Calculated properties

[GGA-PBEsol] SrNi₂Ge (P6₃/mmc, hexagonal): cell volume per atom = 18.6 Å³ per atom
[r2SCAN+rVV10] Lu₂SI₂ (R3̄m, rhombohedral): cell volume per atom = 27.8 Å³ per atom
[r2SCANh] Mg₁₅BeW₈O₄₀ (Cm, monoclinic): cell volume per atom = 11.7 Å³ per atom
[r2SCAN+rVV10] AgCu₃Ga₄Te₈ (P1, triclinic): cell volume per atom = 27.7 Å³ per atom
[r2SCAN meta-GGA] ThMo₂Ge₂C (P4/mmm, tetragonal): cell volume per atom = 16.6 Å³ per atom
[r2SCAN meta-GGA] Hf₅ZrC₄ (C2/m, monoclinic): cell volume per atom = 15.0 Å³ per atom
[r2SCAN+rVV10] SrCd₂Cl₆ (Pbcn, orthorhombic): cell volume per atom = 25.4 Å³ per atom
[r2SCAN meta-GGA] B-type Y₂O₃: cell volume per atom = 13.8 Å³ per atom; vs experimental value: Y2O3 (Ia-3): volume 15.07 Å³/atom (298 K, diffraction)
[PBE0] Ca₇BiZr₈(BO₃)₁₆ (P1̄, triclinic): cell volume per atom = 11.6 Å³ per atom
[r2SCAN meta-GGA] Ca3PdBi2 (Pnma): cell volume per atom = 29.2 Å³ per atom
[r2SCAN meta-GGA] Ba2LuO4 (I4/mmm): cell volume per atom = 17.5 Å³ per atom
[r2SCAN meta-GGA] CaY₄Zn₅ (P4/mmm, tetragonal): cell volume per atom = 23.0 Å³ per atom
[HSE06 hybrid DFT] La2Al4O9 (Pbam): cell volume per atom = 12.1 Å³ per atom
[r2SCAN meta-GGA] TiGeO₃ (R3̄, rhombohedral): cell volume per atom = 14.7 Å³ per atom
[r2SCAN meta-GGA] TiOsSi (Ima2, orthorhombic): cell volume per atom = 14.2 Å³ per atom
[r2SCAN meta-GGA] KMo₃Se₃ (P6₃/m, hexagonal): cell volume per atom = 23.4 Å³ per atom
[r2SCAN meta-GGA] YAl2Si2 (P-3m1): cell volume per atom = 20.0 Å³ per atom; vs experimental value: volume 20.06 Å³/atom (diffraction)
[GGA-PBEsol] ScGe₂ (Cmcm, orthorhombic): cell volume per atom = 17.8 Å³ per atom
[r2SCAN+D4] SiSe (Pnma, orthorhombic): cell volume per atom = 22.0 Å³ per atom
[r2SCAN+U] Ba8PrCr7F40 (P1): cell volume per atom = 14.3 Å³ per atom
[r2SCAN meta-GGA] MgAl₂SiN₄ (I4̄2m, tetragonal): cell volume per atom = 10.5 Å³ per atom
[r2SCAN meta-GGA] LuIn₁₇Al₆O₃₆ (P1, triclinic): cell volume per atom = 11.9 Å³ per atom
[r2SCANh] HfZr₂N₄ (Pnma, orthorhombic): cell volume per atom = 11.6 Å³ per atom
[r2SCAN meta-GGA] Eu₄As₂O (I4/mmm, tetragonal): cell volume per atom = 25.5 Å³ per atom; vs experimental value: volume 26.57 Å³/atom (diffraction)
[HSE06 hybrid DFT] Cd₂₄Be₇SnO₃₂ (Cm, monoclinic): cell volume per atom = 13.5 Å³ per atom
[HSEsol] Tl8MgSn7P8S32 (P1): cell volume per atom = 24.4 Å³ per atom
[r2SCAN meta-GGA] Sc₄NiCd (F4̄3m, cubic): cell volume per atom = 20.9 Å³ per atom
[r2SCAN meta-GGA] Y₁₅Au₁₆Sb (Fm3̄m, cubic): cell volume per atom = 23.0 Å³ per atom
[r2SCAN meta-GGA] Ho4TeSe3 (P63/mmc): cell volume per atom = 24.5 Å³ per atom
[r2SCAN meta-GGA] Au₂CdBi (P4/mmm, tetragonal): cell volume per atom = 21.6 Å³ per atom
[r2SCANh] ZrNbO₄F (P222₁, orthorhombic): cell volume per atom = 13.2 Å³ per atom
[r2SCAN+rVV10] Ge₂SiAs₃ (C2/m, monoclinic): cell volume per atom = 23.3 Å³ per atom